Simulation summary

orthorhombic RuCaO3 in Cmcm by r2SCAN -> mass density 5.644 g/cm³, average nearest-neighbor distance 2.059 angstrom, lattice constant a 3.153 angstrom, lattice parameter b 9.707 angstrom, lattice parameter c 7.274 angstrom, average of the 6 shortest interatomic distances from the Ru site 2.000 angstrom; vs measured: a = 3.115, b = 9.827, c = 7.296 Å (powder XRD, on the paper's own axes)
B2 RuSi by PBEsol -> mass density 8.701 g/cm³, average nearest-neighbor distance 2.520 angstrom, lattice constant a 2.910 angstrom, average of the 8 shortest interatomic distances from the Si site 2.520 angstrom; vs measured: density 8.5 g/cm³ (β, B2), a = 2.9 Å (α, CsCl type)
Ni3Pd3Sn2 in Pmm2 by PBEsol -> mass density 10.71 g/cm³, average nearest-neighbor distance 2.626 angstrom, lattice constant a 4.414 angstrom, lattice parameter b 5.560 angstrom, lattice parameter c 4.628 angstrom, average of the 12 shortest interatomic distances from the Pd site 2.730 angstrom
PtNiGe in P3m1 by PBE -> mass density 12.33 g/cm³, average nearest-neighbor distance 2.421 angstrom, lattice constant a 4.023 angstrom, lattice parameter c 6.273 angstrom, first-shell ⟨d⟩ at the Pt site 2.840 angstrom
Sc2YAlO6 in R3 by PBE -> mass density 4.366 g/cm³, average nearest-neighbor distance 2.008 angstrom, lattice constant a 5.358 angstrom, lattice parameter c 13.85 angstrom, average of the 6 shortest interatomic distances from the Y site 2.308 angstrom
cubic K2TeCl6 in Fm-3m by LDA -> mass density 3.000 g/cm³, average nearest-neighbor distance 2.715 angstrom, lattice constant a 9.749 angstrom, average of the 12 shortest interatomic distances from the K site 3.447 angstrom; vs measured: a = 10.16 Å (K2PtCl6 type (J1_1)); K2TeCl6 (phase not stated): density 2.645 g/cm³
tetragonal Ag2CaO2 in I41/amd by r2SCAN -> mass density 6.230 g/cm³, average nearest-neighbor distance 2.128 angstrom, lattice constant a 5.482 angstrom, lattice parameter c 10.21 angstrom, average of the 2 shortest interatomic distances from the Ca site 2.238 angstrom
CdGePSb in R3m by PBEsol -> mass density 5.243 g/cm³, average nearest-neighbor distance 2.532 angstrom, lattice constant a 4.147 angstrom, lattice parameter c 21.54 angstrom, average of the 4 shortest interatomic distances from the Sb site 2.716 angstrom
hexagonal TaMoN2 in P-6m2 by PBE -> mass density 12.07 g/cm³, average nearest-neighbor distance 2.195 angstrom, lattice constant a 2.958 angstrom, lattice parameter c 5.534 angstrom, average of the 6 shortest interatomic distances from the Ta site 2.203 angstrom
orthorhombic PbH4 in Cmcm by PBEsol -> mass density 6.136 g/cm³, average nearest-neighbor distance 1.120 angstrom, lattice constant a 4.247 angstrom, lattice parameter b 11.43 angstrom, lattice parameter c 4.712 angstrom, average of the 3 shortest interatomic distances from the Pb site 2.820 angstrom
tetragonal InBiO2Te in I4mm by LDA -> mass density 8.773 g/cm³, average nearest-neighbor distance 2.429 angstrom, lattice constant a 3.814 angstrom, lattice parameter c 12.58 angstrom, average of the 21 shortest interatomic distances from the Te site 3.597 angstrom
hexagonal SnCu3 in P63/mmc by PBEsol -> mass density 9.284 g/cm³, average nearest-neighbor distance 2.601 angstrom, lattice constant a 5.492 angstrom, lattice parameter c 4.236 angstrom, closest interatomic contact involving tin 2.710 angstrom; vs measured: SnCu3 (orthorhombic Cu3Ti type, Pmmn): density 8.9 g/cm³
orthorhombic PdFeSc in Imma by PBE -> mass density 7.112 g/cm³, average nearest-neighbor distance 2.653 angstrom, lattice constant a 4.897 angstrom, lattice parameter b 5.354 angstrom, lattice parameter c 7.382 angstrom, average of the 6 shortest interatomic distances from the Fe site 2.541 angstrom
B1 LaP, +1.5% biaxial strain in the (001) plane by PBEsol -> mass density 5.142 g/cm³, average nearest-neighbor distance 2.977 angstrom, shortest center-to-vertex distance in the La coordination polyhedron 2.977 angstrom, maximum first-shell bond length around lanthanum 3.035 angstrom, ε_⊥ (normal to the (001) plane) -0.439 %; vs measured: unstrained LaP (Fm-3m): density 5.22 g/cm³
trigonal ZnCdSSe in P3m1 by LDA -> mass density 5.259 g/cm³, average nearest-neighbor distance 2.402 angstrom, lattice constant a 3.989 angstrom, lattice parameter c 13.24 angstrom, average of the 4 shortest interatomic distances from the Cd site 2.535 angstrom
trigonal Nb2Pb4O9 in P-3m1 by r2SCAN -> mass density 8.048 g/cm³, average nearest-neighbor distance 2.118 angstrom, lattice constant a 5.829 angstrom, lattice parameter c 8.124 angstrom, first-shell ⟨d⟩ at the Pb site 2.678 angstrom
tetragonal ordered Nb0.5Ta0.5C in P4/mmm by PBE -> mass density 11.01 g/cm³, average nearest-neighbor distance 2.239 angstrom, lattice constant a 3.167 angstrom, lattice parameter c 4.479 angstrom, average of the 6 shortest interatomic distances from the Nb site 2.239 angstrom
1T-HfS2 in P-3m1 by r2SCAN+D3(BJ) -> mass density 6.054 g/cm³, average nearest-neighbor distance 2.534 angstrom, lattice constant a 3.620 angstrom, lattice parameter c 5.864 angstrom, average of the 3 shortest interatomic distances from the S site 2.534 angstrom; vs measured: density 6.03 g/cm³ (hexagonal, theoretical density), a = 3.63, c = 5.854 Å (1T)
ScAlO3 in I4/mcm by PBEsol -> mass density 4.267 g/cm³, average nearest-neighbor distance 1.909 angstrom, lattice constant a 5.105 angstrom, lattice parameter c 7.164 angstrom, average of the 8 shortest interatomic distances from the Sc site 2.367 angstrom; vs measured: ScAlO3 (perovskite, Pnma): density 4.28 g/cm³
NaCl-type CdSe by rev-vdW-DF2 -> mass density 6.854 g/cm³, average nearest-neighbor distance 2.851 angstrom, lattice constant a 5.703 angstrom, average of the 3 shortest interatomic distances from the Cd site 2.851 angstrom; vs measured: CdSe (cadmoselite, wurtzite type, P63mc): density 5.66 g/cm³ (X-ray density)
tetragonal Ti2SrPbO6 in P4mm by PBEsol -> mass density 6.724 g/cm³, average nearest-neighbor distance 2.055 angstrom, lattice constant a 3.898 angstrom, lattice parameter c 7.907 angstrom, average of the 12 shortest interatomic distances from the Pb site 2.791 angstrom
trigonal AlIn2P3 in P3m1 by PBEsol -> mass density 4.090 g/cm³, average nearest-neighbor distance 2.449 angstrom, lattice constant a 4.059 angstrom, lattice parameter c 19.89 angstrom, average of the 4 shortest interatomic distances from the Al site 2.421 angstrom
Sc2Sb2SeSTe4 in Imm2 by PBEsol -> mass density 5.893 g/cm³, average nearest-neighbor distance 2.858 angstrom, lattice constant a 4.056 angstrom, lattice parameter b 5.960 angstrom, lattice parameter c 22.26 angstrom, average of the 6 shortest interatomic distances from the Sc site 2.939 angstrom
monoclinic Ga3P2As in Cc by PBEsol -> mass density 4.585 g/cm³, average nearest-neighbor distance 2.367 angstrom, lattice constant a 6.745 angstrom, lattice parameter b 11.69 angstrom, lattice parameter c 6.744 angstrom, β (conventional cell) 109.4 deg
gamma′-Fe4N in Pm-3m, spins alternating (111) planes by PBE -> mass density 7.406 g/cm³, average nearest-neighbor distance 2.032 angstrom; vs measured: Fe4N (E2_1 cubic, Pm-3m): density 7212 kg/m³
cubic AlTa6Si in Pm-3 by PBE -> mass density 13.74 g/cm³, average nearest-neighbor distance 2.649 angstrom, lattice constant a 5.165 angstrom, average of the 14 shortest interatomic distances from the Ta site 3.002 angstrom
cubic Co4MoHf in F-43m by PBEsol -> mass density 11.45 g/cm³, average nearest-neighbor distance 2.489 angstrom, lattice constant a 6.664 angstrom, average of the 16 shortest interatomic distances from the Hf site 2.793 angstrom
cubic MnGa in Pm-3m by PBE (remark: not the ground state) -> mass density 7.279 g/cm³, average nearest-neighbor distance 2.643 angstrom, lattice constant a 3.052 angstrom, average of the 12 shortest interatomic distances from the Ga site 2.780 angstrom
orthorhombic Ag5Ir5YNa in Cmm2 by PBEsol -> mass density 12.20 g/cm³, average nearest-neighbor distance 2.642 angstrom, lattice constant a 5.317 angstrom, lattice parameter b 9.349 angstrom, lattice parameter c 8.828 angstrom, first-shell ⟨d⟩ at the Ag site 2.858 angstrom
Ti2C in Fd-3m, +1.5% biaxial strain in the (001) plane by r2SCAN -> mass density 4.404 g/cm³, average nearest-neighbor distance 2.096 angstrom, shortest center-to-vertex distance in the C coordination polyhedron 2.096 angstrom, maximum first-shell bond length around carbon 2.119 angstrom, ε_⊥ (normal to the (001) plane) -1.764 %
monoclinic NbTi2HfN4 in P2/m by PBEsol -> mass density 8.670 g/cm³, average nearest-neighbor distance 2.144 angstrom, lattice constant a 5.297 angstrom, lattice parameter b 3.055 angstrom, lattice parameter c 5.308 angstrom, β (conventional cell) 109.3 deg
orthorhombic Nb3TiO8 in Immm by r2SCAN -> mass density 5.493 g/cm³, average nearest-neighbor distance 1.978 angstrom, lattice constant a 5.941 angstrom, lattice parameter b 6.728 angstrom, lattice parameter c 6.876 angstrom, average of the 6 shortest interatomic distances from the Ti site 1.970 angstrom